{"compound": "In3BN3P", "space_group": "P3m1", "method": "PET-OMat-S (machine-learned potential)", "atomic volume [Å3/atom]": 15.2}
{"compound": "tetragonal MgYScPt₂", "space_group": "I-4m2", "system": "under biaxial strain of +1.5% in the (001) plane", "method": "PET-OMat-S (machine-learned potential)", "atomic volume [Å3/atom]": 21.4}
{"compound": "monoclinic Na₂AcLuTe₄", "space_group": "P2/m", "method": "rMS-RPBEl", "atomic volume [Å3/atom]": 35.0}
{"compound": "monoclinic Ca₃CdF₄Cl₄", "space_group": "Pm", "method": "HSE06+D3(BJ)", "atomic volume [Å3/atom]": 19.6}
{"compound": "CaSO4", "space_group": "Cmcm", "method": "PET-OMAD-S (machine-learned potential)", "atomic volume [Å3/atom]": 13.9, "lab value": "volume 12.72 Å³/atom (diffraction)"}
{"compound": "cubic ZrAuZn₂", "space_group": "Fm-3m", "method": "vdW-DF-cx", "atomic volume [Å3/atom]": 16.1}
{"compound": "orthorhombic MgZn₃TeS₂Se", "space_group": "Amm2", "method": "DFT-LDA", "atomic volume [Å3/atom]": 22.4}
{"compound": "trigonal KMgAsCl₆", "space_group": "P312", "method": "PBEsol+D3", "atomic volume [Å3/atom]": 26.2}